First-principles data

Compound	Symmetry	System	Functional	Remark	Result	observed
LaNi2Ge2	I4/mmm	-	GGA-PBE	doubtful: it includes the strain energy of another functional's geometry	formation energy -0.62 eV/atom	-
TiNbC	R3m	-	GGA-PBE	-	formation energy -0.60 eV/atom	-
alpha-MnTe	P63/mmc	(0001) biaxial strain, ε = -2%	GGA-PBEsol	doubtful	density of states within about 0.2 eV of the Fermi level 0.198 states/eV per atom	-
B4N3P	Cm	(001)-plane biaxial strain: +1.5%, cell clamped out of plane	GGA-PBEsol	without LO-TO splitting	highest zone-center phonon frequency 1058 cm-1	-
ZrGeO4	P21	-	GW (G₀W₀@PBE)	-	calculated band gap 4.96 eV	-
YSc2Al2N5	R3m	-	LAK	doubtful: it includes the strain energy of another functional's geometry	formation energy -1.57 eV/atom	-
ordered Sc0.75Al0.25N	R-3m	-	GGA-PBEsol	-	bulk modulus 222 GPa	-
w-BN	P63mc	-	GGA-PBE	without LO-TO splitting	highest zone-center phonon frequency 1111 cm-1	BN (hexagonal, AA' stacking, P63/mmc): highest zone-centre phonon = 1367 cm⁻¹ (infrared spectroscopy)
FeCo3Ni	Cm	(001) biaxial strain, ε = -0.75%	GGA-PBEsol	-	longest distance from Co to its first shell of neighbours 2.494 Å; strain normal to the (001) plane 0.772 %	-
CuPt-ordered Ga0.5Al0.5As	R3m	-	GW (G₀W₀@PBEsol)	-	calculated band gap 0.64 eV	-
CrMnB8	C2/m	-	LDA	-	volume 7.1 Å³/atom	-
Cu3Mn3AsSb2	P3m1	-	GGA-PBEsol	-	formation energy 0.16 eV/atom	-
rutile-type CaBr2	P42/mnm	under 3 GPa	HSE06@PBE	-	calculated band gap 5.91 eV	-
Sr3HfTi2O9	P4/mmm	-	GGA-PBE	-	volume 13.0 Å³/atom	-
ZrHf2C2N	P3m1	using the TiHf2C2N cell parameters	GGA-PBEsol	-	mean distance to the nearest neighbour 2.225 Å; mean distance from the Zr site to its 6 nearest neighbours 2.247 Å	-
CuCo2Ni	P4/mmm	-	GGA-PBEsol	-	volume 10.6 Å³/atom	-
In2S3	R-3	-	PW91	-	calculated smallest direct gap 0.870 eV	In2S3 (β, I41/amd): smallest direct gap = 2.0 eV (300 K, optical)
LiScZn4Ge4	P4mm	using the LiLaZn4Ge4 cell parameters	optB88-vdW	-	density of states within about 0.2 eV of the Fermi level 0.299 states/eV per atom	-
SiO2	Pna21	-	HSE	-	calculated band gap 7.49 eV	SiO2 (phase not stated): band gap = 9.0 eV (300 K)
Pb4C3Ge	P-43m	-	LDA	-	density of states within about 0.2 eV of the Fermi level 0.072 states/eV per atom; shear modulus (Hill average) 52.30 GPa; Young's modulus (Hill average) 130.5 GPa; elastic constant C11 136.0 GPa; elastic constant C12 61.43 GPa; elastic constant C44 65.59 GPa	-
ordered MoSSe0.5Te0.5	Pm	-	PBE+D3(BJ)	-	lattice constant a 5.621 Å; lattice constant b 3.262 Å; lattice constant c 12.86 Å; density 6.518 g/cm³; mean distance to the nearest neighbour 2.472 Å; β of the conventional cell 90.53 °	-
FeB-type TiSi	-	uniaxial strain ε = -1% along [001]	MACE-MPA-0 (machine-learned potential)	-	energy relative to the unstrained cell 1.149 meV/atom; uniaxial stress, positive in tension -2.477 GPa	-
GaAlSe3	Cm	-	GGA-PBEsol	-	formation energy -0.62 eV/atom	-
Ga3P2As	Imm2	uniaxial strain ε = -2.4% along [001]	r²SCAN	-	hole mass (harmonic mean over directions) 0.192 m_e; energy relative to the unstrained cell 3.697 meV/atom; uniaxial stress, positive in tension -2.248 GPa	-
NbVO5	Cm	(001) biaxial strain, ε = -0.8%	HSEsol	-	calculated band gap 3.09 eV	-
MgSnN2	R3m	-	HSEsol	-	calculated smallest direct gap 0.665 eV	MgSnN2 (alloy, Fm-3m): band gap = 2.3 eV
ordered MoS1.5Te0.5	Imm2	-	PBE+D3(BJ)	-	hole mass (harmonic mean over directions) 2.608 m_e	-
YInGa2O6	R3	-	HSE06@PBE	-	calculated smallest direct gap 3.852 eV	-
CoNiSi2	Pmn21	(001) biaxial strain, ε = +2%	GGA-PBEsol	-	strain normal to the (001) plane -1.763 %	-
NaFeGe3O8	P-1	-	PBE+U	-	net magnetic moment 0.00 μB/atom	-
Pt7NiGeSi7	Pm	uniaxial strain ε = +2.4% along [010]	GGA-PBE	-	density of states within about 0.4 eV of the Fermi level 0.275 states/eV per atom; energy relative to the unstrained cell 3.570 meV/atom; uniaxial stress, positive in tension 3.232 GPa	-
Hf2Cd	I4/mmm	-	GGA-PBEsol	without LO-TO splitting	highest zone-center phonon frequency 144 cm-1	-